Calculated properties

Formula, Space group, Case, Method, Remark, Result, experiment
NaTaF6, P42/mcm, -, SevenNet-0 (machine-learned potential), -, lowest optical phonon at the zone centre (negative if imaginary) 33.45 cm⁻¹, -
TaRhNi2, I4/mmm, -, LDA, "doubtful: the average over energy may be far from the value at the Fermi level itself, and can even change the other way", density of states within about 0.2 eV of the Fermi level 0.746 states/eV per atom, -
CdZn2SSe2, Cm, +1% uniaxial strain along [100], rev-vdW-DF2, -, volume 24 Å³ per atom, -
SrNi2Ge2, I4/mmm, -, AM05, -, density of states within about 0.2 eV of the Fermi level 0.635 states/eV per atom, -
TiTaWAl, P4mm, -, r2SCAN, -, "resistivity times mean free path, ρλ (in the basal plane) 16.84 10⁻¹⁶ Ω m²; resistivity times mean free path, ρλ (along c) 23.11 10⁻¹⁶ Ω m²", -
CdZn2SeTe2, P2, -, PBEsol, -, formation energy -0.3 eV per atom, -
Si3C2Ge, I-4m2, -3% biaxial strain in the (100) plane, r2SCAN, -, volume 13 Å³ per atom, -
Sr2PdAg, P4/mmm, -, HSE06, -, lowest optical phonon at the zone centre (negative if imaginary) 58.66 cm⁻¹, -
Sr2AuSb, Fm-3m, -, HSE06, -, calculated smallest direct gap 0.969 eV, -
rock-salt ScP, Fm-3m, -, TM, -, formation energy -1.5 eV per atom, "formation enthalpy -343 kJ/mol, or -1.78 eV/atom (298 K, Knudsen effusion at 1767-2209 K)"
ScRhNiZn, F-43m, -, HSE06, without LO-TO splitting, highest zone-center phonon frequency 254 cm⁻¹, -
Mg4Zn3O7, I4/mmm, -, PBEsol, without LO-TO splitting, highest zone-center phonon frequency 635 cm⁻¹, -
In2MnCdF6, Fm-3m, -, r2SCAN, not the ground state; without LO-TO splitting, highest zone-center phonon frequency 472 cm⁻¹, -
SrNiGe3, I4mm, -, HSE06, -, calculated band gap 0.0 eV, -
ZrMo5, P4/mmm, -, r2SCAN, -, elastic constant C33 360.8 GPa; elastic constant C44 78.74 GPa; Poisson's ratio (Hill average) 0.309; longitudinal speed of sound in a polycrystal 6.068 km/s; transverse speed of sound in a polycrystal 3.188 km/s; elastic Debye temperature 416.4 K, -
MgZr2Ti, P4/mmm, -, HISS+SOC, -, calculated band gap 0.0 eV, -